With HSE06+D3(BJ), we obtain for a sheet of TaSn2SSe5 (Cm) (2 layers) a calculated energy gap of 0.0 eV.
Calculations on Mo2WZrS6Te2 (Cm) with HSE06+D3(BJ) yield a calculated energy gap of 0.0 eV.
With r2SCAN, we obtain for InB2NSb2 (Cm) a calculated energy gap of 0.0 eV.
Calculations on Li4CuNCl2 (Immm) with HSEsol yield a calculated energy gap of 2.4 eV.
With PBEsol, we obtain for PbCd2SeTe2 (Cm) a calculated energy gap of 1.2 eV.
With HSE06, we obtain for the (110) surface of Ti3TaMn2 (P4/mmm) (8.4 Å film) a calculated energy gap of 0.0 eV.
Calculations on MgPtZn (F-43m) with HSE06 yield a calculated energy gap of 0.0 eV.
Calculations on In2Al3PAs4 (Cm) with HSE06 yield a calculated energy gap of 1.8 eV.
With LDA, we obtain for the (100) face of LaZnSi (I-4m2) (slab thickness = 6.3 Å) a calculated energy gap of 0.0 eV.
Calculations on a (110)-oriented film of AgIn5 (thickness ≈ 9 Å, Zn substituted for the outermost In) with vdW-DF2 yield a calculated energy gap of 0.0 eV.
Calculations on the (100) face of EuRh2Ge2 (I4/mmm) (slab thickness = 8.2 Å) with HSE06 yield a calculated energy gap of 0.0 eV.
Calculations on the (010) surface of Be2ZnTe3 (Cc) (18.3 Å film) with mBEEF yield a calculated energy gap of 2.3 eV.
Calculations on arsenopyrite-type RhP2 (P2_1/c) with evGW0@r²SCAN yield a calculated energy gap of 1.0 eV. In experiments on it, the optical gap is 1.0 eV (powder, 298 K, approximate, diffuse reflectance).
With r2SCAN, we obtain for LaZnGa3 (P2_1/m) a calculated energy gap of 0.0 eV.
With HSE06, we obtain for the (101) face of CaLa2Pt2 (P4/mbm) (slab thickness = 14.4 Å) a calculated energy gap of 0.0 eV.
With PBEsol, we obtain for the (100) face of Fe5B2 (Cmmm) (slab thickness = 5.8 Å) a calculated energy gap of 0.0 eV.
Calculations on the (100) face of SrAg4Ge2 (Cmmm) (slab thickness = 4.4 Å) with HSE06 yield a calculated energy gap of 0.0 eV.
With HSE06, we obtain for HfVMnSi2 (C2/m) a calculated energy gap of 0.0 eV.
Calculations on the (10-10) face of Zn2Al3 (P-3m1) (slab thickness = 9.7 Å) with HSE06 yield a calculated energy gap of 0.0 eV.
With r2SCAN, we obtain for the (11-20) face of Au3Ag (P-6m2) (slab thickness = 4.3 Å) a calculated energy gap of 0.0 eV.
With PBEsol+DMFT, we obtain for the (100) face of LaCo2AsN (Cmcm) (slab thickness = 3.7 Å) a calculated energy gap of 0.0 eV. Experiment gives bulk LaCo2AsN (Cmcm) a band gap of 0 eV (metallic, no gap).
With HSE06, we obtain for L12 NbRh3 a calculated energy gap of 0.0 eV.
Calculations on TaRh4 (I4/mmm) with AM05 yield a calculated energy gap of 0.0 eV.
Calculations on the (10-10) face of Sc3Pt2Ga3 (P-62m) (slab thickness = 18.3 Å) with HSE12 yield a calculated energy gap of 0.0 eV.